First-principles data

Al1 Au1 Hf1 Pd1 [#216] by MS-PBEl -> mean density of states in a window of roughly ±0.2 eV centred on E_F 0.432 states/eV per atom, mean carrier speed at the Fermi energy 6.246 10⁵ m/s
La2 Ni9 Sc1 [#166] by PBEsol -> mean density of states in a window of roughly ±0.4 eV centred on E_F 0.970 states/eV per atom
Ge1 Hg1 Sr2 [#123], P4/mmm order with 67% unlike pairs by PBEsol -> refractive index n (λ = 193 nm) 0.784
alpha-GeS, +3.6% shear strain between [100] and [010] by PBEsol0 -> calculated smallest direct gap 2.385 eV [experiment: unstrained GeS (Pnma): smallest direct gap = 1.6 eV (single crystal, room-temperature absorption)]
Al5 Ga3 N8 [#1], P1 order with 50% unlike pairs by PBEsol -> energy per atom referenced to the Pm-ordered phase with 50% unlike pairs -2.283 meV/atom
Al4 La2 N1 O1 Si4 [#123] by MACE-MPA-0 (machine-learned potential) (remark: doubtful: it relaxed to a cell whose proportions differ from the given one's by over 8%) -> atomic volume 16.5 Å³/atom
CuGa2Te4 [Fmm2] by PBEsol -> atomic volume 28.1 Å³/atom
Cr1 N4 Ta4 W3 [#107], +1.5% biaxial strain in the (001) plane by PBEsol -> calculated E_g 0.00 eV
In2Al3As3Bi2 [Imm2] by r2SCAN -> density 5.561 g/cm³, avg. NN distance r_NN 2.598 Å, a 4.305 Å, b-axis length 4.306 Å, unit cell dimension c 30.71 Å, average distance from the Bi site to its 4 nearest neighbors 2.773 Å
C14H14N4O6 [#2], at 4.5 GPa by GLLB-SC -> harmonic average of the effective mass of holes over crystal directions 1.909 m0
Rb2ScSbTe4 [P2/m] by r2SCAN -> a 7.730 Å, b-axis length 4.420 Å, unit cell dimension c 8.824 Å, density 4.873 g/cm³, avg. NN distance r_NN 3.164 Å, conventional-cell β 106.6 degrees
HfTiN [P4/nmm], on the lattice of HfCrN by r2SCAN -> mean density of states in a window of roughly ±0.2 eV centred on E_F 0.688 states/eV per atom, second-order elastic constant C11 480.0 GPa, second-order elastic constant C12 343.1 GPa, second-order elastic constant C13 190.6 GPa, second-order elastic constant C44 158.6 GPa